{"formula": "HfTiO4", "sg": "P-4m2", "xc": "MS2", "remark": "doubtful", "mean electron mass [electron masses]": 1.16}
{"formula": "V3Mn2ReCo3Pt3", "sg": "P-1, #2", "case": "-1.5% biaxial strain in the (100) plane", "xc": "DFT (PBEsol)", "remark": "doubtful", "longest distance from Co to its first shell of neighbours [Å]": 2.649, "strain normal to the (100) plane [%]": 0.964}
{"formula": "BaPAs", "sg": "P21/m", "xc": "PET-MAD-S 1.6 (machine-learned potential)", "shear modulus (Hill average) [GPa]": 20.69, "Young's modulus (Hill average) [GPa]": 53.29, "Poisson's ratio (Hill average)": 0.288, "longitudinal speed of sound in a polycrystal [km/s]": 3.782, "transverse speed of sound in a polycrystal [km/s]": 2.065, "elastic Debye temperature [K]": 226.5}
{"formula": "C18H12CuS12", "sg": "P-1, #2", "xc": "r2SCAN+SOC", "computed band gap [eV]": 0.00}
{"formula": "FePdNi", "sg": "C2/m", "xc": "HSE06 hybrid DFT", "remark": "doubtful: it relaxed to a cell whose proportions differ from the given one's by over 8%", "density of states within about 0.2 eV of the Fermi level [states/eV per atom]": 0.224, "spin polarisation near the Fermi level [%]": 1.31, "largest spin moment on one atom [μB]": 3.582}
{"formula": "HfZrTi2V2Ru2", "sg": "P-4m2, #115", "case": "on the lattice of HfZrTi2Mn2Ru2", "xc": "DFT (PBEsol)", "elastic constant C13 [GPa]": 133.9, "elastic constant C33 [GPa]": 305.0, "elastic constant C44 [GPa]": 64.01, "largest spin moment on one atom [μB]": 1.094, "Poisson's ratio (Hill average)": 0.332, "longitudinal speed of sound in a polycrystal [km/s]": 5.524}
{"formula": "Na5PO4Te", "sg": "P4/nmm, #129", "xc": "AM05", "volume [Å³ per atom]": 19.3}
{"formula": "CdHgZn4Te6", "sg": "P3m1, #156", "xc": "MACE-MPA-0+D3(BJ) (machine-learned potential)", "bulk modulus [GPa]": 48}
{"formula": "germanium carbide", "sg": "R3m, #160", "xc": "r2SCAN meta-GGA", "volume [Å³ per atom]": 11.9}
{"formula": "BaSrGa2F10", "sg": "C2, #5", "xc": "DFT (PBEsol)", "volume [Å³ per atom]": 16.6}
{"formula": "Sn4GeS4Se6", "sg": "P3m1, #156", "xc": "MACE-MPA-0+D3(BJ) (machine-learned potential)", "bulk modulus [GPa]": 33}
{"formula": "zinc monoselenide", "sg": "R3m, #160", "expt.": "ZnSe (F-43m): Poisson's ratio 0.306 (polycrystal, ultrasonic pulse-echo overlap), longitudinal speed of sound 4.37 km/s, transverse speed of sound 2.46 km/s, Debye temperature 289 K (calorimetric, low-temperature heat capacity)", "xc": "Stillinger-Weber (force field)", "elastic constant C44 [GPa]": 25.09, "Poisson's ratio (Hill average)": 0.311, "longitudinal speed of sound in a polycrystal [km/s]": 4.332, "transverse speed of sound in a polycrystal [km/s]": 2.268, "elastic Debye temperature [K]": 266.4}
{"formula": "FePd2Co2Pt4", "sg": "Cm, #8", "xc": "EAM (force field)", "lowest optical phonon at the zone centre (negative if imaginary) [cm⁻¹]": 70.73}
{"formula": "Zr2WSi2", "sg": "P4/mbm, #127", "xc": "r2SCAN meta-GGA", "energy of formation [eV per atom]": -0.78}
{"formula": "MnCu3", "sg": "Pm-3m, #221", "xc": "WC", "remark": "not the ground state", "density of states within about 0.2 eV of the Fermi level [states/eV per atom]": 0.726, "mean Fermi velocity [10⁵ m/s]": 3.210, "spin polarisation near the Fermi level [%]": -70.16, "largest spin moment on one atom [μB]": 3.476}
{"formula": "Rb2NaLaF6", "sg": "I4/m, #87", "xc": "HSE06 hybrid DFT", "remark": "doubtful", "hole mass (harmonic mean over directions) [m_e]": 6.886}
{"formula": "Ca2MnCl6", "sg": "R-3, #148", "xc": "rev-vdW-DF2", "bulk modulus [GPa]": 19}
{"formula": "trirutile-type lithium hexafluorotitanate", "case": "at 9 GPa", "expt.": "Li2TiF6 (P42/mnm) at ambient pressure: volume 10.64 Å³/atom (diffraction)", "xc": "DFT (PBEsol)", "volume [Å³ per atom]": 9.4}
{"formula": "CdZn4Se4Te", "sg": "R3m, #160", "case": "-1% biaxial strain in the (0001) plane", "xc": "Stillinger-Weber (force field)", "volume [Å³ per atom]": 24.5}
{"formula": "Zr10CrW", "sg": "P-1, #2", "xc": "HSE06 hybrid DFT", "density of states within about 0.4 eV of the Fermi level [states/eV per atom]": 0.980}
{"formula": "silicon(IV) oxide", "sg": "I41/amd, #141", "expt.": "SiO2 (P3221): volume 12.55 Å³/atom (diffraction)", "xc": "BKS (force field)", "volume [Å³ per atom]": 20.5}
{"formula": "Cu2GeSSe2", "sg": "Cmc21, #36", "case": "+2.25% shear strain between [100] and [010]", "xc": "DFT (PBEsol)", "energy relative to the unstrained cell [meV/atom]": 0.957, "shear stress [GPa]": 0.684}
{"formula": "sodium metaniobate", "sg": "Pm-3m, #221", "xc": "DFT (PBEsol)", "remark": "doubtful", "mean electron mass [electron masses]": 0.38}
{"formula": "Ga6Al2P5Sb3", "sg": "R3m", "xc": "DFT (PBEsol)", "energy of formation [eV per atom]": -0.22}